Calculated properties

## MgPbF4 in P4/mmm
DFT (PBE) results
hole mass (harmonic mean over directions): 1.911 m_e

## Al$_{2}$NbScSb$_{2}$ in Pm
r2SCAN meta-GGA results
density of states within about 0.4 eV of the Fermi level: 0.345 states/eV per atom

## HgZnS2 in P3m1
HSEsol results
calculated smallest direct gap: 1.391 eV

## ordered In$_{0.5}$Ga$_{0.5}$Se in P$\bar{3}$m1, Zn replacing Ga, -1.2% (0001) epitaxial strain, dopant fraction 1/8
PBE+D3(BJ) results
lattice constant a: 3.847 Å
lattice constant c: 16.28 Å
mean distance from the doped site to its 4 nearest neighbours: 2.495 Å
change in volume per atom: -1.832 %

## Ni$_{2}$CaSi in P6$_{3}$/mmc
DFT (PBEsol) results
volume: 16 Å³ per atom
experiment: volume = 17.16 Å³/atom (diffraction)

## ReCaSrBaS$_{6}$ in I$\bar{4}$
revPBE results
remark: doubtful: it includes the strain energy of another functional's geometry
energy of mixing from Ba2CaReS6 and Sr2CaReS6 in the I4/m structure: -1.533 meV/atom

## ordered Hf$_{0.5}$Zr$_{0.5}$O$_{2}$ in P2$_{1}$
DFT (PBEsol) results
mean electronic relative permittivity: 5.104
long-wavelength refractive index (mean over directions): 2.259

## AuCo$_{3}$Th$_{2}$ in P$\bar{6}$m2
DFT (PBEsol) results
remark: doubtful: the cell and its end members may not have kept one structure
energy of mixing from ThAu2 and ThCo2 in the P6/mmm structure: 142.5 meV/atom

## Si$_{2}$GeC in P$\bar{4}$m2
PET-OMAD-S (machine-learned potential) results
volume: 15 Å³ per atom

## Al$_{4}$N$_{3}$F$_{3}$ in C2
DFT (PBE) results
remark: without LO-TO splitting
highest zone-center phonon frequency: 811 cm⁻¹

## ordered HfSe$_{1.5}$Te$_{0.5}$ in P3m1
PBE+D3(BJ) results
density of states within about 0.4 eV of the Fermi level: 0.397 states/eV per atom

## ZnSeO$_{4}$(001) in P2/c, 7.2-Å-thick slab
DFT (PBE) results
remark: doubtful: the cells may differ in a second way, such as a distortion that only some of them made, so their differences needn't come from the stated change
electron affinity: 6.0 eV